Computed values

crystal; symmetry; system; theory; remark; V/N [Å3/atom]; experimental value
ordered Cd0.6Zn0.4S; R3m; ε_[11-20] = +1%, uniaxial; PBE; -; 23.7; -
Ta3N5; Imm2; -; LDA; -; 11.2; Ta3N5 (Cmcm): volume 12.73 Å³/atom (diffraction)
Sc3InGaN5; R3m; -; PBE; -; 11.5; -
Pt4Pd3NiSi8; Pm; -; MACE-MPA-0 (machine-learned potential); -; 14.7; -
hcp Y; P63/mmc; at 2 GPa; PBE; -; 31.4; Y (P63/mmc) at ambient pressure: volume 33.18 Å³/atom (diffraction)
ordered Al2.5Ga0.5N2As; P31m; -; SevenNet-0 (machine-learned potential); -; 14.5; -
TaVO5; I4mm; at 4 GPa; PET-MAD-S 1.6 (machine-learned potential); -; 16.5; TaVO5 (Pnma) at ambient pressure: volume 16.19 Å³/atom (diffraction)
Rh2Cu3Al3; P-6m2; -; PBE; -; 14.6; -
In2GaSb3; I-4m2; -; PET-MAD-S 1.6 (machine-learned potential); -; 32.9; -
Cu3Ag3Sn2; P4mm; -1.5% isotropic strain within the (001) plane; MACE-MPA-0 (machine-learned potential); -; 17.1; -
WIr3O8; R-3; -; PBEsol; -; 9.8; -
ordered GaAs0.5Sb0.5; P-4m2; -; PBE; -; 21.8; -
Ge2BiSb3Te8; Pm; -0.75% biaxial strain in the (001) plane; rev-vdW-DF2; -; 31.4; -
GaAlO3; R3c; +0.75% biaxial strain in the (10-10) plane; PBEsol; -; 9.2; -
Ti2CoAl3; P4mm; -; WC; -; 14.6; -
K2S3; Cmc21; -; PBEsol; -; 25.9; volume 27.08 Å³/atom (diffraction)
Fe5CoSi5; C2/m; -; PBE; -; 11.4; -
Ge11C; P3m1; +0.8% isotropic strain within the (0001) plane; PET-OMat-S (machine-learned potential); -; 22.2; -
CoNiTi2O6; R3; ε_[0001] = +1.2%, uniaxial; r²SCAN; not the ground state; 10.2; -
SnMoS4; P21/m; -1.5% biaxial strain in the (001) plane; PBE+D3(BJ); -; 19.5; -
Sr3MgPtO6; R-3c; ε_[1-100] = -0.8%, uniaxial; PET-OMat-S (machine-learned potential); -; 13.9; unstrained Sr3MgPtO6 (R-3c): volume 13.56 Å³/atom (293 K, diffraction)
TiFeO4; C222; +0.75% uniaxial strain along [110]; PET-OMat-S (machine-learned potential); -; 11.7; -
α-berlinite (AlPO4); -; -; SevenNet-l3i5 (machine-learned potential); -; 13.8; volume 12.86 Å³/atom (diffraction)
Ag3PS4; Pmn21; -; r²SCAN; -; 21.3; volume 21.32 Å³/atom (diffraction)